## tetragonal AgBiOTe (#129)
r2SCAN+rVV10 results
surface energy of the lowest termination of (001): 0.52 J/m²
work function of the lowest termination of (001): 5.31 eV

## tetragonal Ni$_2$Ir intermetallic (#139)
DFT (r2SCAN) results
net moment: 0.76 μB per atom

## tetragonal Fe$_3$Co intermetallic (#123), (211) facet
RPBE results
surface energy: 2.34 J/m²

## cubic Y$_3$Al intermetallic (#221), (221) facet
DFT (r2SCAN) results
work function: 2.88 eV

## Sc15CrC8 (P3m1)
DFT (r2SCAN) results
volume: 17.7 Å³ per atom

## parascandolaite (KMgF$_3$)
a hybrid's calculation of manganese's light (HSE06 ΔSCF on r2SCAN+U's structure, scaled to measurement) results
energy of Mn²⁺'s emission: 2.104 eV

## triclinic Sc$_{17}$GaIr$_6$O$_{36}$ (scandium gallium iridium oxide) (#1)
r2SCANh results
net moment: 0.00 μB per atom

## orthorhombic SrNbO$_3$ (strontium niobium oxide) (#62), (001) facet
r2SCAN+rVV10 results
work function: 2.84 eV